{"formula": "Sn3Fe2V", "sg": "Cmmm", "xc": "DFT (r2SCAN)", "density [g/cm³]": 7.479, "mean distance to the nearest neighbour [Å]": 2.683, "lattice constant a [Å]": 5.308, "lattice constant b [Å]": 9.664, "lattice constant c [Å]": 4.490, "mean distance from the V site to its 10 nearest neighbours [Å]": 2.729}
{"formula": "Sn3CuAg8", "sg": "P3m1", "xc": "DFT (r2SCAN)", "theoretical band gap [eV]": 0.00}
{"formula": "TiMnF6", "sg": "P-1", "case": "biaxial ε∥ = -3%, (010) plane", "xc": "DFT (PBEsol)", "lattice constant c [Å]": 5.365, "density [g/cm³]": 3.340, "mean distance to the nearest neighbour [Å]": 1.897, "shortest distance from Ti to its first shell of neighbours [Å]": 1.874, "longest distance from Ti to its first shell of neighbours [Å]": 1.876, "observed": "unstrained TiMnF6 (VF3 type, R-3c): density = 3.09 g/cm³ (powder, X-ray density)"}
{"formula": "TiLiTl2Cl6", "sg": "P-3m1", "xc": "DFT (PBEsol)", "density of states within about 0.2 eV of the Fermi level [states/eV per atom]": 0.603, "spin polarisation near the Fermi level [%]": 100, "largest spin moment on one atom [μB]": 0.809}
{"formula": "Sn2Cd2S3Te", "sg": "Cm", "xc": "SevenNet-0 (machine-learned potential)", "formation energy [eV per atom]": -0.42}
{"formula": "TiLa3Sb5", "sg": "P6_3/mcm", "xc": "DFT (r2SCAN)", "lattice constant a [Å]": 9.642, "lattice constant c [Å]": 6.281, "density [g/cm³]": 7.049, "mean distance to the nearest neighbour [Å]": 3.043, "shortest distance from Sb to its first shell of neighbours [Å]": 2.857, "longest distance from Sb to its first shell of neighbours [Å]": 3.586, "observed": "a = 9.532 Å (295 K, powder X-ray diffraction)"}
{"formula": "Ga2SeS", "sg": "R3m", "case": "+2% biaxial strain in the (0001) plane", "xc": "GW (G₀W₀@PBEsol)", "theoretical smallest direct gap [eV]": 1.714}
{"formula": "MgCd3Se4", "sg": "R3m", "xc": "GW (G₀W₀@r2SCAN)", "theoretical band gap [eV]": 1.95}
{"formula": "GaIr3La2Si4", "sg": "P-4m2", "case": "1.5 GPa", "xc": "DFT (PBEsol)", "volume [Å³ per atom]": 17.5}
{"formula": "Ba2SrPbS4", "sg": "P2/m", "xc": "PET-MAD-S 1.6+D3(BJ) (machine-learned potential)", "lowest optical phonon at the zone centre (negative if imaginary) [cm⁻¹]": 36.48}
{"formula": "Zn5In2S8", "sg": "I-4m2", "xc": "hybrid DFT (HSE06)", "lattice constant a [Å]": 7.728, "lattice constant c [Å]": 11.00, "density [g/cm³]": 4.109, "mean distance to the nearest neighbour [Å]": 2.345, "shortest distance from S to its first shell of neighbours [Å]": 2.313, "longest distance from S to its first shell of neighbours [Å]": 2.510}
{"formula": "CoVTa5Sb", "sg": "Pmm2", "xc": "rev-vdW-DF2", "density of states within about 0.2 eV of the Fermi level [states/eV per atom]": 1.245, "spin polarisation near the Fermi level [%]": 21.03, "largest spin moment on one atom [μB]": 0.680}
{"formula": "AlCrF6", "sg": "R-3", "xc": "RS-DDH", "largest spin moment on one atom [μB]": 2.857}
{"formula": "PdWV6", "sg": "Cmmm", "xc": "DFT (PBEsol)", "volume [Å³ per atom]": 13.4}
{"formula": "NiOBr", "sg": "Pmmn", "xc": "DFT (LDA)", "remark": "doubtful", "volume [Å³ per atom]": 14.9}
{"formula": "In3AuP2Te2", "sg": "P-4m2", "xc": "N12", "bulk modulus [GPa]": 57}